Simulation summary

Formula; Space group; Case; Functional; Result; measured
hexagonal Ti₃Ir₂Sn₃; #189; -; r²SCAN; "unit-cell edge length a 7.421 Å; unit cell dimension c 2.988 Å"; -
monoclinic BaV₃O₈; #11; -; r²SCAN; "unit-cell edge length a 7.423 Å; unit-cell edge length b 5.530 Å; unit cell dimension c 8.231 Å"; a = 7.432, b = 5.549, c = 8.2 Å (monoclinic, powder XRD, on the paper's own axes)
trigonal TiMo₃Si₂C₆; #156; -; r²SCAN; "unit-cell edge length a 3.157 Å; unit cell dimension c 16.66 Å"; -
C15 ZrMo₂; -; Sc_Zr center, on 1 of 8 sublattice sites; r²SCAN; "unit-cell edge length a 7.594 Å; average distance from the dopant site to its 16 nearest neighbors 3.182 Å; per-atom volume change ΔV/V0 -0.102 %"; -